Computed values

PBEsol gives Co2Pt2Ni3 (C2/m) a net magnetic moment of 0.90 μB/atom.
HSE12s predicts that VNi2Te6 (C2/m) has a net magnetic moment of 0.23 μB/atom.
PBEsol predicts that Mn4CuC2As (P-6m2) (using the Mn4AuC2As cell parameters) has a net magnetic moment of 1.01 μB/atom.
r²SCAN gives Fe (Fm-3m) (remark: doubtful) a net magnetic moment of 2.83 μB/atom. Experimentally, Fe (bcc α) has a saturation moment per atom of 2.2 μB.
LDA predicts that C20H16Br4FeS8Se8 (P-1) ((010)-plane biaxial strain: -1.6%) has a net magnetic moment of 0.08 μB/atom.
r²SCAN predicts that spinel CoFe2O4 (Fd-3m) (at 1.5 GPa) (remark: doubtful: two programs disagree under PBEsol) has a net magnetic moment of 1.86 μB/atom. Experimentally, CoFe2O4 (spinel, Fd-3m) at ambient pressure has a saturation moment per atom of 0.529 μB (0 K).
BEEF-vdW predicts that FeCu2Co2Pt4 (Cm) has a net magnetic moment of 0.89 μB/atom.
PBEsol+SOC gives Co2GaGe (Fm-3m) (+0.75% uniaxial deformation along [111]) a net magnetic moment of 0.29 μB/atom.
PBEsol gives CrPt2Cd (P4/mmm) (+1.2% uniaxial deformation along [110]) a net magnetic moment of 0.00 μB/atom.
r²SCAN predicts that Y6IrO12 (R-3) (+1.5% uniaxial strain along [0001]) has a net magnetic moment of 0.16 μB/atom.
r²SCAN predicts that Co4Ag3 (R-3m) (-0.75% uniaxial strain along [11-20]) has a net magnetic moment of 1.06 μB/atom.
WC predicts that L10 FeNi (P4/mmm) has a net magnetic moment of 1.56 μB/atom. Experiment gives FeNi (alloy, Fm-3m) a saturation moment per atom of 1.64 μB (magnetic induction).
vdW-DF-cx gives BaMn2In2 (I4/mmm) a net magnetic moment of 0.00 μB/atom.
LDA gives TiAgCo2 (P4/mmm) a net magnetic moment of 0.19 μB/atom.
LDA predicts that Co2O3 (Cmcm) (remark: not the ground state) has a net magnetic moment of 0.62 μB/atom.
optB86b-vdW+U gives cubic double perovskite Sr2CrReO6 (remark: doubtful) a net magnetic moment of 0.10 μB/atom. In experiments on Sr2CrReO6 (Fm-3m), the saturation moment per atom is 0.129 μB (film, magnetometry).
PBEsol gives ordered MnClBr0.5I0.5 (Cm) (FM configuration) a net magnetic moment of 1.67 μB/atom.
r²SCAN gives Mn4GeTe5 (R-3m) (remark: not the ground state) a net magnetic moment of 2.00 μB/atom.
MS0 gives UAsTe (P4/nmm) a net magnetic moment of 0.83 μB/atom. When UAsTe (I4/mmm) is measured, the saturation moment per atom is 0.43 μB (magnetization).
PBEsol gives LiEuBi (P63/mmc) a net magnetic moment of 2.33 μB/atom.
PBEsol gives Rb2MnF4 (I4/mmm) a net magnetic moment of 0.71 μB/atom.
HSE06 predicts that Ag2MnGeSe4 (I-42m) has a net magnetic moment of 0.62 μB/atom.
LDA gives Co4CuIn3 (P4/mmm) a net magnetic moment of 0.17 μB/atom.
rev-vdW-DF2 predicts that VTiPtSe6 (P3m1) has a net magnetic moment of 0.12 μB/atom.